Calculated properties

evGW@r2SCAN gives AgHgSCl (Pmma, orthorhombic) (remark: doubtful: the step to a band edge, which was taken from another method's bands, may not hold here) a computed energy band gap of 3.02 eV. vdW-DF3-opt1 gives a (1 0 0)-oriented surface of Pb₄CdS₅ (Immm, orthorhombic) (thickness t = 8.2 Å) a computed energy band gap of 1.32 eV. As measured, bulk Rb (Im-3m) has a band gap of 0 eV (a metal, no gap). hybrid DFT (HSE06) gives the (001) surface of Rb (I4/mmm) (21.3 Å film) a computed energy band gap of 0.00 eV. hybrid DFT (HSE06) predicts that a (1 0 0)-oriented surface of TaNbPd (P4/nmm, tetragonal) (thickness t = 6.5 Å) has a computed energy band gap of 0.00 eV. B3PW91 predicts that Al₂PAs (I4̄2d, tetragonal) has a computed energy band gap of 2.61 eV. LAK gives cesium magnesium tribromide (P6₃/mmc, hexagonal) a computed energy band gap of 4.97 eV. hybrid DFT (HSE06) predicts that Fe₃Pt₂Ni (P4/mmm, tetragonal) has a computed energy band gap of 0.00 eV. HISS predicts that Nb₃AgHg (Fmm2, orthorhombic) has a computed energy band gap of 0.00 eV. DFT-PBEsol predicts that a (100) thin film of MgMnGe (~8 Å thick, outermost Mg replaced by Ga) has a computed energy band gap of 0.00 eV. SOGGA gives the (100) surface of MgLaSn (I4/mmm) (9.1 Å film) a computed energy band gap of 0.00 eV. hybrid DFT (HSE06) gives a (1 0 0)-oriented surface of La₂NBi (P4/nmm, tetragonal) (thickness t = 4.8 Å) a computed energy band gap of 1.08 eV. PBEsol+DMFT gives a (1 1 0)-oriented surface of L21 MnRu₂Ga (thickness t = 4.2 Å) (remark: not the ground state) a computed energy band gap of 0.00 eV.